Computed values

[GGA-PBE] monoclinic AlNbO4 (C2/m), (001) surface, 6.2 Å film: theoretical direct band gap = 3.660 eV
[GGA-PBEsol] monoclinic NaOH (110) surface (P2₁/m, monoclinic), 9.4 Å thick film: theoretical direct band gap = 2.970 eV
[SCAN] YIn₂N₃ (010) surface (Immm, orthorhombic), 9.6 Å thick film: theoretical direct band gap = 0.745 eV
[GGA-PBEsol] alpha-TeO₂ (001) surface, 9.3 Å thick film: theoretical direct band gap = 2.622 eV [observed: bulk TeO2 (alpha-TeO2 (paratellurite), P41212): smallest direct gap = 3.79 eV (powder, diffuse reflectance spectroscopy)]
[HSE06@PBE] Si (111) surface, 12.6 Å slab, dangling bonds saturated with H: theoretical direct band gap = 2.451 eV [observed: bulk Si (Fd-3m): smallest direct gap = 3.37 eV (298 K)]
[PBE0@PBE] ZnSnS2 (R3m), sheet, 4 layers: theoretical direct band gap = 2.422 eV
[PBE+D3(BJ)] matlockite-type BiOI, 2D sheet, 3-layer stack: theoretical direct band gap = 1.881 eV [observed: bulk BiOI (P4/nmm): smallest direct gap = 1.94 eV (298 K, optical absorption)]
[HSE06@PBE] W₃MoS₆Se₂ (Cm, monoclinic), 2D sheet, 2-layer stack: theoretical direct band gap = 1.941 eV
[HSE06@PBE] Sn₃Ge₃SeS₂Te₃ (010) surface (Cm, monoclinic), 12.4 Å thick film: theoretical direct band gap = 1.105 eV
[HSE03] ZnSnPAs (Cc), (010) surface, 8.2 Å film: theoretical direct band gap = 1.423 eV
[HSEsol] epsilon-MoO₃, 2D sheet, 1-layer-thick film: theoretical direct band gap = 4.097 eV [observed: MoO3 (orthorhombic alpha-MoO3, Pnma): smallest direct gap = 3.2 eV (nanostructure, diffuse reflectance spectroscopy)]
[r²SCAN+D3(BJ)] ordered Sn₀.₅Ge₀.₅S₂ (I4₁/a, tetragonal), 2D sheet, 3-layer stack: theoretical direct band gap = 1.828 eV
[HSE06@PBE] β-SiC (110) surface, 6.2 Å slab, dangling bonds saturated with H: theoretical direct band gap = 3.433 eV [observed: bulk SiC (cubic, F-43m): smallest direct gap = 6.0 eV (300 K)]
[GGA-PBEsol] AgCuS (Pnma, orthorhombic): theoretical direct band gap = 0.538 eV [observed: AgCuS (room-temperature orthorhombic (beta), Cmc21): band gap = 1.25 eV (powder, 300 K, diffuse reflectance)]
[PBE+D3(BJ)] gamma-GaSe, 2D sheet, 4-layer stack: theoretical direct band gap = 1.129 eV [observed: GaSe (R3m): band gap = 3.5 eV (film, doped, 1 layer, 77 K, Scanning tunnelling spectroscopy)]
[SCAN] Sc₂GaAlN₄ (110) surface (P4/mmm, tetragonal), 6.5 Å thick film: theoretical direct band gap = 0.602 eV
[HSE06@PBE] InP (110) surface, 16.6 Å thick film: theoretical direct band gap = 1.676 eV [observed: bulk InP (zinc blende, F-43m): band gap = 1.34 eV (300 K)]
[GGA-PBEsol] CdHgSTe (112̄0) surface (R3m, rhombohedral), 6.6 Å thick film: theoretical direct band gap = 1.020 eV
[SCAN] zincospiroffite (Zn₂Te₃O₈): theoretical direct band gap = 3.612 eV
[HSE] hawleyite (CdS), (110) face, 10.3 Å thick film: theoretical direct band gap = 2.645 eV [observed: bulk CdS (zincblende, F-43m): band gap = 2.4 eV (300 K, direct)]
[GGA-PBE] YSc₃InN₅ (I4mm, tetragonal) (remark: doubtful: the gap is so narrow that the bands may be crossed or inverted): theoretical direct band gap = 0.147 eV
[HSE06@PBE] CdBiS₂Br (100) surface (C2/m, monoclinic), 13.3 Å thick film: theoretical direct band gap = 1.784 eV
[PBE+D4] KF (001) surface (Fm3̄m, cubic), 10.6 Å thick film: theoretical direct band gap = 5.331 eV [observed: bulk KF (rocksalt, Fm-3m): band gap = 10.7 eV]
[HSE06@PBE] matlockite-type PbFBr (100) surface, 8.3 Å thick film: theoretical direct band gap = 4.327 eV
[HSE06@PBE] ordered W₀.₅Mo₀.₅Se₂ (Pmmn, orthorhombic), 2D sheet, 5-layer stack: theoretical direct band gap = 1.600 eV [observed: bulk W0.5Mo0.5Se2 (alloy, P63/mmc): smallest direct gap = 1.56 eV (optical absorption at room temperature)]
[GGA-PBE] YInN₂ (100) surface (P4/nmm, tetragonal), 3.4 Å thick film: theoretical direct band gap = 0.709 eV
[HSE06@PBE] CdTe, (110) film, about 9 Å thick, with S for the outermost Te: theoretical direct band gap = 1.561 eV
[PBE+rVV10L] InSc2N3, (10-10) film, about 11 Å thick ({211} on the underlying cubic axes): theoretical direct band gap = 0.341 eV
[GGA-PBEsol] ZnTe (P63mc), (10-10) surface, 3.7 Å film: theoretical direct band gap = 1.936 eV [observed: bulk ZnTe (F-43m): band gap = 2.26 eV (298 K)]
[GGA-PBEsol] B3BiAsSb (P3m1), (11-20) surface, 7.3 Å film: theoretical direct band gap = 0.523 eV
[PBEsol+D3(BJ)] rock salt LiI (110) surface, 8.5 Å thick film: theoretical direct band gap = 3.670 eV [observed: bulk LiI (NaCl structure, Fm-3m): band gap = 6.1 eV]
[HSE] CsRb₃IrCuC₄ (112̄0) surface (P3m1, trigonal), 5.5 Å thick film: theoretical direct band gap = 0.501 eV